DFT results

With HISS, we obtain for ordered SiZr0.5Ti0.5O4 in Imm2, no. 44 a theoretical lowest direct band-gap energy E_dir of 4.572 eV.

Calculations on InSbSeTe2 in C2/m, no. 12 (uniaxial strain ∥ [010]: +3%, transverse dimensions constant) with MACE-MPA-0+D3(BJ) (machine-learned potential) yield a softest optical mode frequency at q = 0 (negative if unstable) of 36.16 1/cm.

With r2SCAN+D3(BJ), we obtain for YZr3 in Pmm2, no. 25 (remark: doubtful: the average over energy may be far from the value at the Fermi level itself, and can even change the other way) an average DOS within approximately ±0.2 eV of the Fermi level of 0.823 states/eV per atom and a ⟨v_F⟩ of 2.768 10⁵ m/s.

With DFT-PBEsol, we obtain for SrAuZn2Ge in I4mm, no. 107 an average DOS within approximately ±0.2 eV of the Fermi level of 0.307 states/eV per atom, a Voigt–Reuss–Hill shear modulus of 34.31 GPa, an E_Hill of 89.21 GPa, a second-order elastic constant C11 of 131.4 GPa, a second-order elastic constant C12 of 24.69 GPa and a second-order elastic constant C13 of 58.97 GPa.

Calculations on Ba2MnH7 in Cm, no. 8 with HISS+SOC yield a softest optical mode frequency at q = 0 (negative if unstable) of 58.32 1/cm.

Calculations on In4N2PAs in I-4, no. 82 (+3% (001) biaxial strain) with PET-OMAD-S (machine-learned potential) (remark: without LO-TO splitting) yield a highest phonon wavenumber at q = 0 (without LO–TO splitting) of 480 1/cm.

Calculations on BaMgS2O8 in R-3, no. 148 with PET-MAD-S 1.6+D3(BJ) (machine-learned potential) yield a Voigt–Reuss–Hill shear modulus of 39.09 GPa, an E_Hill of 97.20 GPa, a second-order elastic constant C11 of 131.3 GPa, a second-order elastic constant C12 of 35.42 GPa, a second-order elastic constant C13 of 44.14 GPa and a second-order elastic constant C33 of 74.63 GPa.

With LDA (VWN), we obtain for ordered TiSSe0.5Te0.5 in P3m1, no. 156 an average DOS within approximately ±0.2 eV of the Fermi level of 0.406 states/eV per atom.

Calculations on CsCdGaCl6 in P312 with DFT-HSE06 yield a theoretical band gap of 5.04 eV.

With DFT (LDA), we obtain for Ir2CrGaO8 in Immm, no. 71 a net magnetic moment μ of 0.11 μB/atom.

Calculations on IrAgCu2Al4 in P3m1, no. 156 with HISS+SOC yield an atomic volume of 15.0 Å³ per atom.

With DFT-r2SCAN, we obtain for Y4Pd3PtBi4 in P-43m an atomic volume of 25.0 Å³ per atom.

In experiments on unstrained SiC (3-layer polytype, F-43m), the highest zone-centre phonon is 795 cm⁻¹ (Raman). Calculations on 4H-SiC in P63mc (+0.5% biaxial strain in the (10-10) plane) with DFT-PBEsol (remark: without LO-TO splitting) yield a highest phonon wavenumber at q = 0 (without LO–TO splitting) of 898 1/cm.

With DFT-PBEsol, we obtain for ScIn2N3 in Imm2, no. 44 a K_0 of 140 GPa.

Calculations on TiNbRu3Ga in Amm2, no. 38 with DFT-PBEsol (remark: without LO-TO splitting) yield a highest phonon wavenumber at q = 0 (without LO–TO splitting) of 281 1/cm.

Calculations on TiMo3S6Te2 in P3m1, no. 156 (+3% (0001) biaxial strain) with r2SCAN+D3(BJ) yield an ε_⊥ (normal to the (0001) plane) of -1.250 %.